How well do first-principles methods describe KNbSe2 (P63/mmc)?

### Volume
| source | value | notes |
|---|---|---|
| expt. | 22.34 Å³/atom | diffraction |
| DFT-PBE | 23.26 Å³/atom | calculated |
| MACE-MPA-0 (machine-learned potential) | 23.04 Å³/atom | calculated |
| DFT-HSE06 | 22.58 Å³/atom | calculated |
| HSE06+D3 | 21.28 Å³/atom | calculated |
| BEEF-vdW | 23.65 Å³/atom | calculated |
| DFT (LDA) | 21.48 Å³/atom | calculated |
| DFT-PBEsol | 22.2 Å³/atom | calculated |
| r2SCAN+rVV10 | 22.59 Å³/atom | calculated |
| PET-OMAD-S (machine-learned potential) | 22.18 Å³/atom | calculated |
| DFT-r2SCAN | 22.94 Å³/atom | calculated |
| PET-OMat-S+D3(BJ) (machine-learned potential) | 22.41 Å³/atom | calculated |
| SG4 | 22.12 Å³/atom | calculated |
| optB88-vdW | 23.22 Å³/atom | calculated |
| HSEsol | 21.93 Å³/atom | calculated |

### Lattice constant a
| source | value | notes |
|---|---|---|
| expt. | 3.48 Å | diffraction |
| DFT-PBE | 3.625 Å | calculated |
| DFT-r2SCAN | 3.612 Å | calculated |

### Lattice constant c
| source | value | notes |
|---|---|---|
| expt. | 17.04 Å | diffraction |
| DFT-PBE | 16.35 Å | calculated |
| DFT-r2SCAN | 16.23 Å | calculated |